DFT results

| crystal | symmetry | system | experimental value | theory | remark | average volume per atom [Å^3/atom] |
|---|---|---|---|---|---|---|
| Au2Al3 | P-3m1 | - | - | DFT (LDA) | - | 17.2 |
| cubic perovskite SrFeO3 | #221 | (110) in-plane biaxial strain of +1.5% | - | DFT-HSE06 | - | 11.5 |
| Pt2Te | #194 | +4.5% strain applied along the [1-100] axis | - | DFT-r2SCAN | - | 19.7 |
| cubic InN | - | - | InN (P63mc): volume 15.39 Å³/atom (diffraction) | vdW-DF-cx | - | 16.0 |
| Zr4SnC2Se | #187 | - | - | MACE-MPA-0 (machine-learned potential) | - | 17.3 |
| SnGeSTe | #31 | - | - | rev-vdW-DF2 | - | 26.6 |
| rutile SnO2 | #136 | -1% strain applied along the [001] axis | unstrained SnO2 (P42/mnm): volume 11.91 Å³/atom (diffraction) | DFT-HSE06 | - | 12.0 |
| Cs2AuCl | Cmcm | - | - | DFT-PBEsol | - | 40.0 |
| LaCuOS | #129 | - | volume 17.00 Å³/atom (diffraction) | MS0 | - | 16.8 |
| ScHfTaO6 | #102 | +3% strain applied along the [100] axis | - | MACE-MPA-0+D3(BJ) (machine-learned potential) | - | 12.3 |
| Rh3Al5 | #99 | - | - | r²SCAN+SOC | - | 14.6 |
| Ir3Zn | Cmmm | - | - | mBEEF | - | 13.6 |
| Zr2PtSi2 | #127 | - | - | DFT-PBEsol | - | 16.5 |
| H3BOF4 | #2 | at 4.5 GPa | H3BOF4 (P-1) at ambient pressure: volume 9.84 Å³/atom (diffraction) | r²SCAN+D4 | - | 7.6 |
| Sr2ScBiO6 | #87 | - | - | r²SCAN+D3(BJ) | - | 13.7 |
| PbS2 | #60 | - | - | MACE-MPA-0 (machine-learned potential) | doubtful | 26.6 |
| Ba4Pt4ZnCd3 | #44 | - | - | PET-MAD-S 1.6 (machine-learned potential) | - | 27.9 |
| body-centered cubic Na | - | (111) in-plane biaxial strain of -0.75% | unstrained Na (Im-3m): volume 37.98 Å³/atom (78 K, diffraction) | DFT-HSE06 | doubtful: the k-mesh, or the interpolation on it, may be too coarse | 37.1 |
| h-BN | P63/mmc | -1.5% uniaxial strain along [1-100] | unstrained BN (P63/mmc): volume 9.04 Å³/atom (diffraction) | GFN1-xTB (tight binding) | - | 9.2 |
| Cd2MgSTe2 | #44 | - | - | DFT-PBEsol | - | 30.1 |
| RbPSe3 | #71 | - | RbPSe3 (P3121): volume 29.22 Å³/atom (100 K, diffraction) | DFT-PBEsol | - | 29.7 |
| WPd2 | Immm | - | - | DFT-PBEsol | - | 14.6 |
| Ta6VCr2Co3 | Immm | - | - | DFT-PBEsol | - | 14.2 |
| Mg2ZnN2 | I4/mmm | -1.2% biaxial strain in the (100) plane | - | DFT-PBEsol | - | 11.6 |